First-principles data

r²SCAN run on YTaO4 (I41md), (110) surface, 4.9 Å film finished: calculated direct band gap = 4.911 eV; vs measured: bulk YTaO4 (C2/c): optical gap = 5.0 eV (single crystal, absorption edge from Tauc plots of polarized transmittance)
DD-RSH-CAM run on CaP2N4 (No. 9), neutral nitrogen vacancy (site 2 of 4), 28-atom simulation cell finished: calculated HOMO-LUMO energy gap ΔEHL = 2.399 eV, total magnetic moment per cell = 1 Bohr magnetons, maximum local spin moment = 0.117 Bohr magnetons
HSE run on InAuLu (10-10) surface (No. 189), 6.7 Å thick finished: electron work function = 3.8 eV
GGA-PBEsol run on TaNb2Mo5 (I4/mmm), neutral Mo vacancy (next to 2 Mo, 4 Nb and 2 Ta), 32-atom cell, from the pure elements finished: formation energy E_f = 3.5 eV
GGA-PBEsol run on FePdTe2 (No. 164) (remark: without LO-TO splitting) finished: highest Γ-point phonon frequency = 190 cm⁻¹
optB86b-vdW run on Ni2B (001) surface (No. 62), 9.3 Å thick finished: N(E) within ~0.2 eV of EF = 0.558 states/eV per atom
GGA-PBEsol run on AgNaF2 (100) surface (No. 12), 5.4 Å thick finished: electron affinity = 3.6 eV
GGA-PBEsol run on Ge6SSe3Te2 (No. 1) finished: unit-cell edge length a = 4.001 Å, lattice parameter b = 7.994 Å, unit cell dimension c = 9.018 Å
r2SCAN+rVV10 run on MnS5F (No. 1), isolated sheet, layer number N = 1 finished: E_f = -0.6 eV/atom
HSE run on Sn2O3, Bi substituting for Sn (6-fold site) in a sheet, 1 in 12 (remark: doubtful) finished: ionization energy = 6.1 eV
r²SCAN run on NiSiP2 (No. 156), gallium dopant on a silicon site, sublattice concentration 1/9 finished: unit-cell edge length a = 3.481 Å, unit cell dimension c = 6.404 Å, ⟨d⟩ from the doped site to its 4 NNs = 2.332 Å, per-atom volume change ΔV/V0 = 0.652 %
GW (G₀W₀@r2SCAN) run on GeSi6 (No. 166) finished: calculated max. energy gap near EF = 0.963 eV, calculated HOMO-LUMO energy gap ΔEHL = 0.963 eV